Computed values

monazite-type europium phosphate was studied in HSEsol, where its E_form equals -2.97 eV/atom. As measured, it has a formation enthalpy of -1870 kJ/mol (powder, 298 K, oxide melt solution calorimetry). yttrium platinum antimonide [F-43m, no. 216] was studied in HSE06, corrected for spin-orbit coupling, where its E_form equals -1.41 eV/atom. CsPbI2Br [Pnma, no. 62] was studied in SCAN, where its E_form equals -1.22 eV/atom. Within vdW-DF-cx, post-perovskite CaPtO3 is found to have an E_form of -1.73 eV/atom. Within BEEF-vdW, tetragonal bismuth oxybromide is found to have an E_form of -1.15 eV/atom. In experiments on it, the formation enthalpy is -297 kJ/mol. Within PBE, scandium fluoride [Pm-3m, no. 221] is found to have an E_form of -3.97 eV/atom. When it is measured, the formation enthalpy is -1629.2 kJ/mol (298 K). scheelite-type calcium tungstate was studied in PET-MAD (a learned potential that was trained on r2SCAN), at its own relaxed structure and not DFT's, where its E_form equals -2.88 eV/atom. As measured, CaWO4 (I41/a) has a formation enthalpy of -392.5 kcal/mol (298 K). Within rVV10, uranium diarsenide [P4/nmm, no. 129] is found to have an E_form of -0.71 eV/atom. In the lab, UAs2 (P4/nmm) shows a formation enthalpy of -252 kJ/mol (298 K). rock-salt hafnium carbide [Fm-3m, no. 225] was studied in RPBE, where its E_form equals -0.87 eV/atom. As measured, it has a formation enthalpy of -230.1 kJ/mol (298 K). Within rev-vdW-DF2, potassium hydride [Fm-3m, no. 225] is found to have an E_form of -0.28 eV/atom. Experimentally, KH (Fm-3m) has a formation enthalpy of -57.7 kJ/mol (rock-salt, 298 K). Within PBE, cubic elpasolite Cs2KMnF6 is found to have an E_form of -2.71 eV/atom. hauerite (MnS2) [Pa-3] was studied in r2SCAN+rVV10, where its E_form equals -0.74 eV/atom. As measured, it has a formation enthalpy of -223.9 kJ/mol (298 K). Within r2SCAN, Mg2Cu [Fddd, no. 70] is found to have an E_form of -0.10 eV/atom. Experiment gives Mg2Cu (Fddd) a formation enthalpy of -29 kJ/mol (by calorimetry). Mo5Ge3 [P6_3/mcm, no. 193] was studied in MACE-MPA-0 (a learned potential that was trained on PBE), at its own relaxed structure and not DFT's, where its E_form equals -0.03 eV/atom. Within r2SCAN0, orthorhombic indium vanadate is found to have an E_form of -2.31 eV/atom. Within revPBE+D3, orthorhombic lithium thioindate is found to have an E_form of -0.99 eV/atom.